Calculated properties

DFT-PBE predicts that CeNi4Si (Cmmm) (+1.5% biaxial strain in the (001) plane) has a lattice parameter a of 5.156 Å, a cell length b of 8.279 Å, a lattice parameter c of 3.976 Å, a ρ$_{calc}$ of 7.886 g/cm3, an average nearest-neighbour interatomic distance of 2.476 Å and a minimum first-shell coordination distance d$_{min}$ of Ce of 2.821 Å.

DFT-PBEsol predicts that MoSSe (Cm) has a theoretical band-gap energy of 0.64 eV. In the lab, MoSSe (P3m1) shows a band gap of 1.96 eV (film, 1 layer, 13 K, scanning tunnelling spectroscopy).